compound & symmetry & system & functional & remark & result & measured \\
\hline
Na₂MnF₆ & P3̄1m, No. 162 & spins alternating (11-20) planes & HSE & - & average volume per atom 12.6 Å³/atom & - \\
Ga₄NP₂As & Cm, No. 8 & -3% uniaxial strain along [001] & r²SCAN & - & maximum first-shell bond length around nitrogen 2.136 Å; mean strain normal to the load axis 0.735 % & - \\
AlB2-type TaB₂ & - & - & DFT-LDA & - & average volume per atom 8.8 Å³/atom & volume 8.81 Å³/atom (diffraction) \\
Nb₄TiC₃ & P6₃/mmc, No. 194 & at 8 GPa & PET-MAD-S 1.6 (machine-learned potential) & - & average volume per atom 12.8 Å³/atom & - \\
UPd₂Al₃ & P6/mmm, No. 191 & - & HISS & not the ground state; doubtful & average volume per atom 17.9 Å³/atom & - \\
Li₄Ta₃NbO₁₂ & Im3̄m, No. 229 & - & SevenNet-0 (machine-learned potential) & - & polycrystalline longitudinal elastic wave velocity v_l 7.439 km s⁻¹; polycrystalline transverse sound velocity 3.965 km s⁻¹; Debye temperature Θ_D from the average sound velocity 567.9 K & - \\
In₆WO₁₂ & R3̄, No. 148 & +2.4% biaxial strain in the (10-10) plane, other dimensions held & GGA-PBEsol & - & electron band mass 0.22 m_e & - \\
Mn3Co5Ni2 & P3m1 & on the lattice of Mn3Co5Pd2 & GGA-PBEsol & doubtful & magnetic moment 0.63 Bohr magnetons per atom & - \\
Li₁₄Mn₂O₉ & P3̄, No. 147 & +1% biaxial strain in the (0001) plane & HSE & - & largest local magnetic moment (spin contribution) 4.079 μ_B; elastic strain energy 0.831 meV atom⁻¹; mean in-plane stress (negative in compression) 1.416 GPa & - \\
LaCo2B2 & I4/mmm & - & OFR2 & - & average volume per atom 13.0 Å³/atom & - \\
Rb₂SeCl₄Br₂ & I4/mmm, No. 139 & - & PET-OMat-S+D3(BJ) (machine-learned potential) & - & enthalpy of formation -1.38 eV atom⁻¹ & - \\
BeNi₂Si & P4/mmm, No. 123 & - & r2SCAN+rVV10 & - & density of electronic states g(E) within roughly 0.2 eV on either side of the Fermi level 0.414 states/eV per atom; Fermi velocity averaged over the Fermi surface 6.607 10⁵ m/s & - \\
C₁₂H₈AgN₅O₃ & C2, No. 5 & - & rMS-RPBEl & - & calculated minimum vertical band gap 1.827 eV & - \\
Ba₂MnSe₄ & Fmmm, No. 69 & -3% uniaxial strain along [100] & r²SCAN & not the ground state & unit-cell parameter a 6.934 Å; lattice parameter b 6.936 Å; lattice parameter c 16.36 Å; calculated density 5.452 g/cm^3; average nearest-neighbor distance 2.717 Å; shortest Mn–neighbor distance in the first coordination shell 2.406 Å & - \\
HgZnSeTe & Pmn2₁, No. 31 & -1% uniaxial strain along [100] & PET-OMAD-S (machine-learned potential) & - & elastic strain energy 0.395 meV atom⁻¹; uniaxial stress σ (positive in tension) -0.453 GPa & - \\
CH₄N₂S & P2₁/c, No. 14 & at 8 GPa & HSE06+D3 & - & direction-averaged hole mass m_h (harmonic mean) 1.439 m_e & - \\